Calculated properties

Q: What does AM05 give for K2TaNbO6 (potassium tantalum niobium oxide) in #123 (+3.6% shear strain between [100] and [001])?
A: The calculated VBM–CBM gap is 1.56 eV.
In experiments on unstrained KTa0.5Nb0.5O3 (alloy), the band gap is 3.6 eV.

Task: estimate the SevenNet-0 (machine-learned potential) result for NbSiC2 in P3m1.
Answer: softest optical mode frequency at q = 0 (negative if unstable) 59.16 cm^-1

Q: What does PET-MAD-S 1.6 (machine-learned potential) give for the Au-In-Bi compound Au4InBi in #146 (+3% uniaxial strain along [0001], other dimensions held) (remark: without LO-TO splitting)?
A: The highest-frequency Γ mode without LO–TO splitting is 153 cm^-1.

Task: estimate the r²SCAN result for Br2 Cu3 I1 in #164.
Answer: calculated VBM–CBM gap 0.28 eV

Task: estimate the WC result for FeCl2 in C2/m (+0.5% uniaxial strain along [010]) (remark: not the ground state; doubtful).
Answer: density of states N(E) averaged over approximately EF ± 0.4 eV 0.910 states/eV per atom

Task: estimate the GGA-PBEsol result for Ge1 Si3 in #115.
Answer: volume 20.6 Å^3/atom

Q: What does PET-OMAD-S (machine-learned potential) give for hexagonal molybdenum phosphide?
A: The bulk modulus B0 is 218 GPa.
As measured, MoP (P-6m2) has a bulk modulus of 213 GPa (WC-type hexagonal, powder, 300 K, high-pressure synchrotron XRD).

Task: estimate the GGA-PBEsol result for Ge3 Si1 in #156 (+2.4% uniaxial strain along [1-100]).
Answer: cell parameter a 4.026 Å, length of lattice vector c 13.01 Å, theoretical density 4.542 g/cm^3, mean nearest-neighbor separation 2.432 Å, shortest Ge–neighbor distance in the first coordination shell 2.418 Å and maximum distance from Ge to its first-shell neighbors 2.474 Å

Q: What does GGA-PBEsol give for rutile-type zirconia?
A: The theoretical density is 5.399 g/cm^3, the mean nearest-neighbor separation is 2.093 Å, the cell parameter a is 4.842 Å, the length of lattice vector c is 3.233 Å and the smallest separation between any zirconium atom and another atom is 2.093 Å.
When ZrO2 (monoclinic, P21/c) is measured, the density is 5.65 g/cm³.

Q: What does PW91 give for GaAlO3 (gallium aluminum oxide) in #161?
A: The calculated minimum direct energy gap is 4.296 eV.
Measurements on GaAlO3 (alloy, R-3c) find a band gap of 6.45 eV (film, XPS energy-loss onset).

Q: What does MACE-MPA-0 (machine-learned potential) give for Ta5Hf3C8 (tantalum hafnium carbide) in #166 (remark: without LO-TO splitting)?
A: The highest-frequency Γ mode without LO–TO splitting is 700 cm^-1.

Q: What does PBEsol+D3(BJ) give for LiCuS (lithium copper sulfide) in #216?
A: The ΔEf is -0.83 eV per atom.

Q: What does GGA-PBE give for Ni2InSb (nickel indium antimonide) in #31 (+1% uniaxial strain along [100])?
A: The cell parameter a is 3.837 Å, the cell parameter along the b axis is 6.058 Å, the length of lattice vector c is 5.888 Å, the theoretical density is 8.589 g/cm^3, the mean nearest-neighbor separation is 2.569 Å and the shortest Sb–neighbor distance in the first coordination shell is 2.502 Å.

Q: What does DFT-LDA give for Pb3Si in R3m?
A: The density of states N(E) averaged over approximately EF ± 0.2 eV is 0.301 states/eV per atom.

Q: What does GGA-PBE give for AuMnAs in P4/nmm (on the lattice of CuMnAs)?
A: The magnetic moment is 0.00 μB per atom.

Q: What does revPBE give for Al2 N1 P1 in #160 (+0.75% biaxial strain in the (0001) plane)?
A: The E_strained − E_unstrained is 1.194 meV/atom and the mean in-plane stress σ∥ (positive = tensile) is 1.613 GPa.

Q: What does GGA-PBEsol give for wurtzite copper hydride (+1% biaxial strain in the (10-10) plane)?
A: The length of lattice vector c is 4.544 Å, the theoretical density is 6.824 g/cm^3, the mean nearest-neighbor separation is 1.716 Å, the shortest H–neighbor distance in the first coordination shell is 1.716 Å, the maximum distance from H to its first-shell neighbors is 1.727 Å and the out-of-plane strain ε⊥ for the (10-10) orientation is -1.171 %.
Measurements on unstrained CuH (wurtzite, P63mc) find a = 2.89, c = 4.61 Å (X-ray and neutron diffraction) and a density of 6.39 g/cm³.

Task: estimate the r²SCAN result for TiMo2PtS8 (titanium molybdenum platinum sulfide) in #156 (+2% biaxial strain in the (0001) plane).
Answer: calculated VBM–CBM gap 0.00 eV

Task: estimate the SevenNet-l3i5 (machine-learned potential) result for Mn2 S1 Se1 in #21 (remark: doubtful).
Answer: volume 24.3 Å^3/atom

Task: estimate the GGA-PBE result for WReO6 (tungsten rhenium oxide) in #123 (-1.2% biaxial strain in the (001) plane).
Answer: cell parameter a 3.754 Å, length of lattice vector c 7.616 Å, theoretical density 7.211 g/cm^3, mean nearest-neighbor separation 1.877 Å, maximum distance from O to its first-shell neighbors 1.932 Å and out-of-plane strain ε⊥ for the (001) orientation 0.185 %

Task: estimate the DFT-LDA result for Mo3 S7 Se1 Ti1 in #156.
Answer: density of states N(E) averaged over approximately EF ± 0.4 eV 0.146 states/eV per atom

Q: What does r²SCAN give for TaVO5 (tantalum vanadium oxide) in #6?
A: The calculated minimum direct energy gap is 1.607 eV.

Q: What does RPBE give for Al2AsSb in Ima2 (remark: doubtful: it includes the strain energy of another functional's geometry)?
A: The energy relative to the P-4m2 ordering is 2.799 meV/atom.

Task: estimate the GGA-PBE result for Na2Mn2AsSb in P4mm (+2.4% uniaxial strain along [110], other dimensions held).
Answer: magnetic moment 0.00 μB per atom

Task: estimate the revPBE result for beta-lithium aluminide in #227 (+1.5% biaxial strain in the (001) plane, other dimensions held).
Answer: density of states N(E) averaged over approximately EF ± 0.2 eV 0.189 states/eV per atom, Fermi velocity averaged over the Fermi surface 5.617 10⁵ m/s, E_strained − E_unstrained 2.865 meV/atom and mean in-plane stress σ∥ (positive = tensile) 1.537 GPa

Task: estimate the GGA-PBEsol result for the Fe-Rh-Ni compound FeRhNi2 in #166.
Answer: theoretical density 9.873 g/cm^3 and cell parameter a 2.556 Å

Q: What does PET-OMat-S (machine-learned potential) give for ZrTi2VSi4 (zirconium titanium vanadium silicide) in #47?
A: The bulk modulus B0 is 129 GPa.

Q: What does r²SCAN+rVV10 give for Bi4 S1 Se1 in #164?
A: The density of states N(E) averaged over approximately EF ± 0.4 eV is 0.388 states/eV per atom.

Q: What does PET-OMAD-S (machine-learned potential) give for vacancy-ordered double perovskite cesium hexachlorostannate (at 1 GPa)?
A: The volume is 28.6 Å^3/atom.
Experiment gives Cs2SnCl6 (Fm-3m) at ambient pressure a volume of 30.77 Å³/atom (diffraction).

Task: estimate the PW91 result for F2 H2 In1 Li1 in #160.
Answer: calculated minimum direct energy gap 2.824 eV

Task: estimate the DFT-LDA result for Na3BiSe4 (sodium bismuth selenide) in #217.
Answer: softest optical mode frequency at q = 0 (negative if unstable) 30.80 cm^-1

Task: estimate the GGA-PBEsol result for Pb4Te2SeS in Cm.
Answer: ΔEf -0.27 eV per atom